compound, symmetry, functional, remark, volume per atom [Å³/atom], experiment
PbBrI, P-62m, r2SCAN-L, -, 32.7, -
ZnCd4SeS4, P1, DFT (PBEsol), -, 24.2, -
HfTiO4, I41md, vdW-DF-cx, -, 11.5, -
MgCdZn2O4, I-4m2, r2SCAN meta-GGA, -, 10.6, -
Cu4Al3GaSe2Te6, P1, DFT (PBEsol), -, 25.5, -
MnOF2, P2_1/c, DFT (PBEsol), -, 12.3, -
langasite-type La3Ga5SnO14, -, r2SCAN meta-GGA, -, 13.4, volume = 13.19 Å³/atom (diffraction)
Sn2PtS6, C2/m, rVV10, -, 22.1, -
CdGeO3 ilmenite, R-3, HSE06 hybrid DFT, -, 11.4, CdGeO3 (C2/c): volume = 13.41 Å³/atom (diffraction)
B3NPAs, Cm, DFT (PBEsol), -, 10.8, -
TiTa3Nb2Ge3, R3, MS1, -, 17.7, -
Sr2P2O7, C2/m, DFT (PBEsol), -, 14.7, Sr2P2O7 (Pna21): volume = 14.42 Å³/atom (diffraction)
K3Ag3As2, R-3m, HSE06 hybrid DFT, doubtful: two programs disagree under PBEsol, 28.5, volume = 27.64 Å³/atom (diffraction)
Y2Ga4ScAlN8, Amm2, HSE06 hybrid DFT, -, 13.1, -
ZrPtNiPd3, R3m, EAM (force field), -, 15.7, -
Zr3TaTe8, R-3m, rVV10, -, 31.3, -